Experiment gives unstrained TiIr (P4/mmm) a volume of 14.74 Å³/atom (diffraction). When TiIr in #65 ((001) plane strained biaxially by +0.75%) is calculated with GAM, the volume is 15.1 Å³ per atom.
When orthorhombic cesium lead bromide in #62 (-1.2% axial strain in the [100] direction) is calculated with PET-OMAD-S+D3(BJ) (machine-learned potential), the energy relative to the unstrained cell is 0.235 meV/atom and the uniaxial stress, positive in tension is -0.181 GPa.
In the lab, SrSiO3 (hexagonal SrSiO3) at ambient pressure shows a density of 3.65 g/cm³ (single crystal). We ran r2SCAN on cubic perovskite strontium metasilicate (P = 5 GPa) and found that its lattice constant a is 3.632 Å, its density is 5.672 g/cm³, its mean distance to the nearest neighbour is 1.967 Å, its shortest distance from Sr to its first shell of neighbours is 2.568 Å, its longest distance from Sr to its first shell of neighbours is 2.568 Å and its change in volume is -2.064 %.
When HgAs2O6 in #162 is calculated with PBEsol (remark: doubtful), the mean lattice thermal conductivity at 300 K is 7.449 W/(m K), the lattice thermal conductivity along the c axis at 300 K is 3.584 W/(m K) and the mean lattice thermal conductivity at 300 K with a single isotope of each element is 7.476 W/(m K).
When VZn2 in P6/mmm (on the lattice of VCu2) is calculated with r2SCAN, the calculated band gap is 0.00 eV.
We ran PBEsol+D3 on SOBr2 in #11 (remark: doubtful: it relaxed to a cell whose proportions differ from the given one's by over 8%) and found that its calculated smallest direct gap is 2.011 eV.
When Ir2RhAg in Pmm2 is calculated with PBEsol, the density of states within about 0.2 eV of the Fermi level is 1.045 states/eV per atom, the mean Fermi velocity is 3.492 10⁵ m/s, the shear modulus (Hill average) is 125.3 GPa, the Young's modulus (Hill average) is 324.3 GPa, the Drude plasma energy (mean over directions) is 5.698 eV and the resistivity times mean free path, ρλ (mean over directions) is 7.231 10⁻¹⁶ Ω m².
When P2SSe2 in #166 (with the lattice vectors of As2SSe2) is calculated with M06-SX, the calculated band gap is 0.50 eV.
When CdSiN2 in #166 is calculated with PET-OMat-S (machine-learned potential), the lowest optical phonon at the zone centre (negative if imaginary) is -144.3 cm⁻¹.
When PbAg2Se2 in P-3m1 is calculated with PBEsol, the volume is 23.6 Å³ per atom.
When YRh2Ga3 in #191 is calculated with AM05, the volume is 16.6 Å³ per atom.
When La2CdAl7 in #99 is calculated with HISS, the volume is 21.5 Å³ per atom.
We ran sX-LDA on zinc-blende beryllium sulfide ((110) plane strained biaxially by -1%) and found that its volume is 13.7 Å³ per atom.
We ran r2SCAN on Sr2AsCl in R-3m and found that its static dielectric constant is 12.9.
We ran r2SCAN+rVV10 on B1 titanium carbide (+1.5% axial strain in the [001] direction) and found that its resistivity times mean free path, ρλ (along c) is 23.13 10⁻¹⁶ Ω m², its energy relative to the unstrained cell is 3.232 meV/atom and its uniaxial stress, positive in tension is 6.781 GPa.
We ran r2SCAN on BaB2PbO6 in R-3 (+2% biaxial strain in the (10-10) plane) and found that its volume is 14.0 Å³ per atom.
When HfTaNbC2 in #44 ((001) plane strained biaxially by +2%) is calculated with PBEsol, the density of states within about 0.2 eV of the Fermi level is 0.337 states/eV per atom, the energy relative to the unstrained cell is 17.15 meV/atom and the mean in-plane stress, positive in tension is 9.728 GPa.
When Cd3Zn3S2Te4 in #8 ((001) plane strained biaxially by +0.5%) is calculated with r2SCAN, the energy relative to the unstrained cell is 0.415 meV/atom and the mean in-plane stress, positive in tension is 0.459 GPa.
When rock-salt zinc oxide is calculated with rVV10, the highest zone-centre vibration of the computed cell is 488.3 cm⁻¹.
When GaO (gallium monoxide) in #139 is calculated with r2SCAN, the volume is 13.7 Å³ per atom.
We ran rev-vdW-DF2 on ScInSe3 in #11 and found that its calculated band gap is 0.90 eV.
We ran r2SCAN on Na2CuPS4 in #82 and found that its formation energy is -0.83 eV per atom.
When A15 V3Au ((001) plane strained biaxially by -1.2%) is calculated with OFR2, the energy relative to the unstrained cell is 5.778 meV/atom and the mean in-plane stress, positive in tension is -5.470 GPa.
When Mo3TaSe6Te2 in P2/m is calculated with HSE06, the density of states within about 0.4 eV of the Fermi level is 0.375 states/eV per atom.
We ran r2SCAN on Ti2NbAl3 in #187 and found that its resistivity times mean free path, ρλ (along c) is 21.66 10⁻¹⁶ Ω m².
We ran HSE06 on HfZr3CN3 in #221 (remark: doubtful: it includes the strain energy of another functional's geometry) and found that its formation energy is -1.71 eV per atom.
We ran PBEsol on TiRhAl5 in #123 and found that its volume is 15.9 Å³ per atom.
We ran DD-PBE0 on YTl2InCl6 in #146 and found that its calculated smallest direct gap is 5.167 eV.
When Y2IrGa3 in #8 is calculated with WC (remark: doubtful: it includes the strain energy of another functional's geometry), the formation energy is -0.78 eV per atom.
We ran r2SCAN+D3(BJ) on 3R-MoSSe in #160 ((0001) plane strained biaxially by +1.5%) and found that its volume is 19.5 Å³ per atom.
We ran rev-vdW-DF2 on AuS in C2/m (-0.75% biaxial strain in the (100) plane) and found that its volume is 21.8 Å³ per atom.
We ran PET-OMat-S (machine-learned potential) on ordered Hf0.75Zr1.25S in #8 and found that its bulk modulus is 126 GPa.